First-principles data

NiAs-type VP (P63/mmc, No. 194) by DFT (PBEsol) -> mean atomic volume 13 Å^3/atom [experiment: volume = 13.62 Å³/atom (diffraction)]
delafossite InAgO2 (R-3m, No. 166) by DFT (PBEsol) -> mean atomic volume 15 Å^3/atom [experiment: volume = 14.63 Å³/atom (diffraction)]
Al2InBN4 (P-42m, No. 111), -2% uniaxial strain parallel to [001] by PET-MAD-S 1.6 (machine-learned potential) -> mean atomic volume 10 Å^3/atom
fcc Al by DFT (LDA) -> mean atomic volume 16 Å^3/atom [experiment: volume = 16.41 Å³/atom (diffraction)]
aurostibite (AuSb2) by PET-OMAD-S (machine-learned potential) -> mean atomic volume 25 Å^3/atom [experiment: volume = 24.60 Å³/atom (diffraction)]
rock-salt NaI, at 0.5 GPa by DFT (PBEsol) -> mean atomic volume 32 Å^3/atom [experiment: NaI (Fm-3m) at ambient pressure: volume = 33.90 Å³/atom (diffraction)]
Al2InP2Sb (I-4m2, No. 119) by DFT (PBEsol) -> mean atomic volume 25 Å^3/atom
beta-SiC, at 4 GPa by MEAM (force field) -> mean atomic volume 10 Å^3/atom [experiment: SiC (F-43m) at ambient pressure: volume = 10.35 Å³/atom (diffraction)]
Hg2Na (P6/mmm, No. 191) by PET-OMAD-S (machine-learned potential) -> mean atomic volume 23 Å^3/atom [experiment: volume = 23.58 Å³/atom (diffraction)]
CrMo (Pm-3m) by PET-OMAD-S (machine-learned potential) -> mean atomic volume 13 Å^3/atom
HfSi2 (Fddd, No. 70) by DFT (r2SCAN) -> mean atomic volume 16 Å^3/atom [experiment: HfSi2 (Cmcm): volume = 16.23 Å³/atom (diffraction)]
PtTe2 (P-3m1) by revTPSS -> mean atomic volume 25 Å^3/atom [experiment: volume = 24.43 Å³/atom (diffraction)]
cubic SrF2 (Fm-3m, No. 225), under biaxial strain of -2.4% in the (001) plane by DFT (LDA) -> mean atomic volume 15 Å^3/atom [experiment: unstrained SrF2 (Fm-3m): volume = 16.26 Å³/atom (diffraction)]
CaF2-type CoSi2 by DFT (r2SCAN) -> mean atomic volume 13 Å^3/atom [experiment: volume = 12.87 Å³/atom (diffraction)]
Al2TaTi (I4/mmm, No. 139) by PET-OMAD-S (machine-learned potential) -> mean atomic volume 16 Å^3/atom
rock-salt LuN by PET-OMAD-S (machine-learned potential) -> mean atomic volume 13 Å^3/atom [experiment: volume = 13.53 Å³/atom (diffraction)]